Simulation summary

We ran r2SCAN on Sr2PdH3 in Immm and found that its net magnetic moment is 0.00 μB/atom.
When Ba2 S3 Se1 Zr1 in Immm, no. 71 is calculated with r2SCAN, the electronic permittivity is 6.72.
When La1 Mo1 N3 in R3c, no. 161 is calculated with r2SCAN, the density is 7.00 g/cm³, the energy above competing phases is -7 meV/atom and the cohesive energy is 5.88 eV/atom.
We ran r2SCAN+rVV10 on CsRhSe2 in R-3m and found that its net magnetic moment is 0.00 μB/atom.
We ran HSE06 on Ga2 Ge1 O6 Zn1 in R3, no. 146 and found that its volume is 9.7 Å³/atom.
When Be4 Br1 F6 I1 in C2, no. 5 is calculated with r2SCAN, the density is 2.87 g/cm³, the energy above competing phases is 39 meV/atom and the cohesive energy is 4.74 eV/atom.
We ran r2SCAN, from the optical spectrum on Al6 Ba7 Ni1 Si7 in P-6m2, no. 187 and found that its plasma energy of the free electrons is 2.87 eV.
We ran r2SCAN+rVV10 on BaPb2F6 in I4/mmm and found that its formation energy is -3.12 eV/atom.
When Cs1 Te4 in P2_1/c, no. 14 is calculated with a learned potential, harmonic, on a structure that the potential relaxed and DFT didn't, the lowest optical phonon at Γ (negative if imaginary) by a learned potential is 19 cm⁻¹, the highest phonon at Γ without the LO shift by a learned potential is 192 cm⁻¹, the lowest phonon among the waves that double the cell (negative if imaginary) by a learned potential is 8 cm⁻¹, the most imaginary phonon (negative, or 0 if there is none) by a learned potential is 0 cm⁻¹, the top of the phonon spectrum by a learned potential is 192 cm⁻¹ and the mean phonon frequency by a learned potential is 80 cm⁻¹.
We ran PBEsol on C1 N2 Nb1 Zr2 in I4/mmm, no. 139 and found that its logarithmic mean energy of the phonons that couple is 28.6 meV, its London penetration depth without defects is 37 nm, its coherence length without defects is 132 nm, its spread of the superconducting gap over the Fermi surface is 51 % and its product of λ and the phonons' mean square energy is 1025 meV².
We ran PBE+D3 on (NO2)BrF6 (nitryl hexafluorobromate) in R-3, no. 148 and found that its calculated band gap is 2.16 eV.
We ran derived from a calculation of effective masses (r2SCAN on HSE06+D3's structure, without spin-orbit coupling) on Ba3 H4 S5 in P-3m1, no. 164 and found that its mean hole mass within the layers in r2SCAN is 1.95 mₑ.
We ran PBEsol on Ga2 Ge1 Ni2 in P-3m1, no. 164 and found that its phonon-limited resistivity at 300 K along the best direction is 8.90 μΩ cm, its ratio of the highest to the lowest resistivity by direction is 2.05, its phonon-limited resistivity at 77 K by Ziman's formula is 1.59 μΩ cm, its rise of the phonon-limited resistivity with temperature at 300 K is 0.36 % per K, its Drude lifetime of the electrons at 300 K is 18.5 fs and its plasma energy in PBEsol is 4.96 eV.
When Cl1 In1 S4 Sb2 in P2_1/m, no. 11 is calculated with r2SCAN+rVV10, averaged at 300 K, the mean hole mass is 2.10 mₑ.
When Be1 H3 Na1 in Pnma, no. 62 is calculated with HSE06, the net magnetic moment is 0.00 μB/atom.
We ran HSE06 with spin-orbit coupling on Na1 Sb1 Te2 in P6_3/mmc, no. 194 and found that its calculated band gap is 0.70 eV. Experiment gives Na1 Sb1 Te2 (alloy, Fm-3m) a band gap of 0.47 eV.